According to DFT-LDA, orthorhombic CoMnNiPt (No. 47) has a DOS(E_F) of 1.400 states/eV per atom, a mean carrier speed at the Fermi energy of 2.328 10⁵ m/s, a spin polarisation of the electronic states near the Fermi level of 7.72 % and a largest local spin magnetic moment μ_spin of 2.900 μ_B.
According to GLLB-SC, natroxalate (CNaO2) (+0.5% uniaxial strain along [010]) (remark: doubtful: the differences between the cells may be largely numerical noise or rounding) has a conduction-band effective mass of 4.04 mₑ.
According to DFT (PBE), orthorhombic ordered Ge0.3Si0.7 (No. 44) (+1.5% biaxial strain in the (001) plane) has an average volume per atom of 22 Å³/atom.
According to DFT-LDA, Ba2TiSnO6 (P4/mmm) (-2.25% biaxial strain in the (001) plane, other dimensions held) has a strain energy E_s of 19.31 meV atom⁻¹ and an average in-plane normal stress (+ tensile, − compressive) of -11.33 GPa.
At the DFT (PBE) level, rhombohedral ordered Mg0.4Cd0.2Zn0.4O (No. 160) shows an average volume per atom of 13 Å³/atom.
According to DFT (PBEsol), pyrite-type As2Si has a formation energy of 0.0 eV atom⁻¹. Measurements on As2Si (Pbam) find a formation enthalpy of -11.1 kJ/mol (298 K, direct synthesis drop calorimetry).
At the PET-OMat-S (machine-learned potential) level, cubic ordered Sn0.875Ge0.125 (No. 215) shows an estimated Vickers hardness (empirical correlation) of 3.133 GPa, a longitudinal sound velocity v_l (polycrystalline) of 3.440 km/s, a speed of sound (shear waves, polycrystal) of 1.971 km/s and a Debye characteristic temperature from elastic data of 199.1 K.
At the DFT (PBE) level, trigonal Ge3Si2Sn7 (No. 156) shows an average volume per atom of 30 Å³/atom.
At the SevenNet-l3i5 (machine-learned potential) level, tetragonal ordered MgZr0.5Ti0.5O3 (No. 107) shows an average volume per atom of 14 Å³/atom.
At the DFT (PBEsol) level, cubic ordered BaZr0.5Ti0.5O3 (No. 225) shows a unit cell dimension a of 8.142 Å, a ρ of 6.273 g cm⁻³, an average nearest-neighbour interatomic distance of 2.169 Å, a minimum first-shell coordination distance d_min of Ti of 1.976 Å and a maximum distance from Ti to its first-shell neighbors of 1.976 Å.
According to GFN1-xTB (tight binding), rhombohedral ordered Sn0.125Si0.875C (No. 160) (+1.2% shear strain between [0001] and [1-100]) has a calculated direct band gap of 2.545 eV.
At the PBE+D3(BJ) level, PdAs2 (I4/mmm) (+2.4% biaxial strain in the (001) plane) shows an average volume per atom of 17 Å³/atom. Experiment gives unstrained PdAs2 (Pa-3) a volume of 17.81 Å³/atom (diffraction).
According to DFT (PBEsol), TiGeSi (C2/c) (-1.6% biaxial strain in the (001) plane) has a maximum distance from Si to its first-shell neighbors of 2.783 Å and a relative change in the (001) interplanar spacing of 0.503 %.
According to DFT (PBEsol), Ti3NbN4 (R-3m) has a unit cell dimension a of 2.995 Å, a lattice parameter c of 59.29 Å, a ρ of 6.328 g cm⁻³, an average nearest-neighbour interatomic distance of 2.113 Å, a minimum first-shell coordination distance d_min of Nb of 2.186 Å and a maximum distance from Nb to its first-shell neighbors of 2.189 Å.
According to PBE+U, monoclinic CoNa2O10V3 (No. 6) has an average volume per atom of 14 Å³/atom.
According to DFT (PBE), an isolated sheet of PdPtS2Se2 (+0.5% uniaxial strain along a shortest lattice vector) has a strain energy E_s of 0.135 meV atom⁻¹ and a uniaxial stress (tension positive) of 0.262 N/m.
At the PBE+D3(BJ) level, rhombohedral I6ZnZr (No. 146) shows a wavenumber of the lowest-lying optical phonon at the Brillouin zone centre (negative if imaginary) of 30.99 cm^-1.
According to rev-vdW-DF2, orthorhombic GeS (Pnma) (+1.2% biaxial strain in the (100) plane) has a wavenumber of the lowest-lying optical phonon at the Brillouin zone centre (negative if imaginary) of 45.79 cm^-1.
According to DFT (r2SCAN), Al (Fm-3m) (at 1.5 GPa) has an average volume per atom of 16 Å³/atom. When Al (Fm-3m) at ambient pressure is measured, the volume is 16.60 Å³/atom (diffraction).
According to PET-MAD-S 1.6 (machine-learned potential), orthorhombic Si4TaTi3 (No. 47) has a wavenumber of the lowest-lying optical phonon at the Brillouin zone centre (negative if imaginary) of 38.33 cm^-1.
According to RPBE, tetragonal AlTi (No. 129) (+2% uniaxial strain along [110]) has a calculated electronic band gap of 0.0 eV. In experiments on unstrained AlTi (P4/mmm), the band gap is 0 eV (metallic, no gap).
At the DFT (r2SCAN) level, Sn2SiGe3 (P3m1) (+1.5% biaxial strain in the (0001) plane) shows a relative change in the (0001) interplanar spacing of -0.430 %.
According to PBE0, CuAu-ordered GaAs0.5Sb0.5 has a calculated electronic band gap of 1.2 eV. As measured, GaAs0.5Sb0.5 (alloy, F-43m) has a band gap of 0.81 eV.
At the SevenNet-l3i5 (machine-learned potential) level, tetragonal In6MoTa (No. 123) (+1% biaxial strain in the (100) plane) shows an average volume per atom of 21 Å³/atom.